Compound; Space group; System; expt.; Functional; Remark; Result
tetragonal LiAlS₂ (lithium aluminum disulfide); No. 122; -; -; DFT (r2SCAN); -; net magnetic moment 0.00 μB per atom
orthorhombic Tm₃Rh₂Ge₂ (210); No. 57; -; -; DFT (r2SCAN); -; surface energy 1.36 J/m²
ZnIn2SnN4; Pmn21; -; -; DFT (r2SCAN); -; formation energy -0.09 eV per atom
Ni3Ge3V2O12; C2/m; -; -; r²SCAN+U; -; formation energy -1.87 eV per atom
trigonal Ho₁₄Si₄As₁₃; No. 164; compare: mixture; -; LDA against the same mixture relaxed again; -; energy in LDA above the mixture of its competing phases 31 meV per atom
Li2Ni4O5; P-3m1; -; -; r²SCAN+U+rVV10; -; bulk modulus 173 GPa
arsenolite (As4O6); Fd-3m; -; bulk modulus 10.78 GPa (high-pressure XRD); r²SCAN+rVV10; -; bulk modulus 15 GPa
rhombohedral WB₆O₁₂; No. 148; -; -; DFT (r2SCAN); with most of the surface rearranged; "mean surface energy of the equilibrium shape 0.45 J/m²; share of the equilibrium shape on its main form of face 62 %; flatness of the equilibrium shape 1.15; elongation of the equilibrium shape 1; sphericity of the equilibrium shape 0.90; formation energy of a 5 nm particle -2.405 eV per atom"
Nb4RuRh3Ge4; P-43m; -; -; DFT (r2SCAN); -; volume 17.5 Å³ per atom
monoclinic K₃Mo₂O₈; No. 15; -; -; r²SCAN+U; the magnetic order is undecided; "largest atomic moment 0.44 μB; magnetisation 0.05 T; lead of parallel spins over the best other order 0.0 meV per magnetic atom"
orthorhombic ordered Hf₀.₅Zr₀.₅Ni; No. 26; -; -; DFT (r2SCAN); -; mean energy of a set of vacancies 2.17 eV
Sr3LaH9; Pm-3m; -; -; DD-r²SCANH with spin-orbit coupling; -; calculated band gap 1.30 eV
cubic BiSbP₆; No. 198; -; -; hybrid DFT (HSE06); -; calculated band gap 2.24 eV
trigonal Rb₂Au; No. 164; -; -; r²SCAN+rVV10; -; formation energy -0.11 eV per atom
PdInTe2; P-3m1; -; -; r²SCAN+rVV10; -; "density 6.69 g/cm³; energy above competing phases 92 meV/atom; cohesive energy 3.36 eV/atom; states at Fermi level 0.26 per eV per atom"
cubic La₃Cu₃Sb₄; No. 220; -; -; hybrid DFT (HSE06); -; "calculated least direct gap 0.56 eV; calculated band gap with spin-orbit coupling 0.41 eV"
orthorhombic SrLa₄O₆; No. 63; -; -; DFT (r2SCAN); -; net magnetic moment 0.00 μB per atom
VIr2N; R3m; -; -; DFT (r2SCAN); -; "density 16.17 g/cm³; cohesive energy 6.51 eV/atom; states at Fermi level 0.656 per eV per atom"
tetragonal Zr₃In (112); No. 139; -; -; DFT (r2SCAN); -; surface energy 1.56 J/m²
tetragonal ScTi₂N₃; No. 139; -; -; DFT (r2SCAN); -; "shear modulus 190 GPa; Young's modulus 460 GPa"
tetragonal HfZr₂As₃; No. 139; -; -; DFT (r2SCAN); -; formation energy -1.20 eV per atom
α-strontium hydrogen phosphate; No. 2; -; -; derived from a search for surface states (r²SCAN); may differ on a face or cut of like energy; share of the crystal's semilocal gap that the face keeps 97 %
monoclinic In₃AsTe₃; No. 8; -; -; r²SCAN+rVV10; -; "density 5.68 g/cm³; energy above competing phases 9 meV/atom; cohesive energy 3.04 eV/atom"
MnTiO4; P21/m; -; -; r²SCAN+U; -; "density 4.30 g/cm³; energy above competing phases 38 meV/atom"
Nb3Ge5As; C2; -; -; r²SCAN+rVV10; -; formation energy -0.37 eV per atom
η-carbide-type Ti₃Cr₃O; -; -; -; DFT (r2SCAN); -; volume 12.4 Å³ per atom
monoclinic CsRbWMo₂Tc₃Sb₃Se₃; No. 11; -; -; r²SCAN+rVV10; -; "elongation of the equilibrium shape 3.73; flatness of the equilibrium shape 1.02; share of the equilibrium shape on its main form of face 29 %; mean surface energy of the equilibrium shape 0.38 J/m²; formation energy of a 5 nm particle -0.374 eV per atom; sphericity of the equilibrium shape 0.76"
orthorhombic CaSiN₂ (calcium silicon nitride); No. 19; -; CaSiN2 (Pbca): optical gap 4.5 eV (at an unstated temperature, by diffuse reflectance); HSEsol; -; "calculated least direct gap 4.61 eV; density 3.31 g/cm³; energy above competing phases -70 meV/atom"
orthorhombic PbSiC₂; No. 33; -; -; DFT (r2SCAN); -; static permittivity that screens a point charge 15.8
orthorhombic Ta₁₁TcGe₂₄; No. 47; technetium dissolved at low concentration; -; DFT (r2SCAN); -; "heat of solution of the dopant -0.53 eV; heat of solution of the dopant at saturation 0.07 eV; change of volume by one atom of the dopant -4.9 Å³; binding energy of the dopant with a vacancy 0.39 eV"
Lu3TaV7SiO24; P1; -; -; hybrid DFT (HSE06); the magnetic order is undecided; lead of parallel spins over the best other order -2 meV per magnetic atom
tetragonal Mg₉PdSi₁₀P₂₀; No. 82; -; -; DFT (r2SCAN); -; net magnetic moment 0.05 μB per atom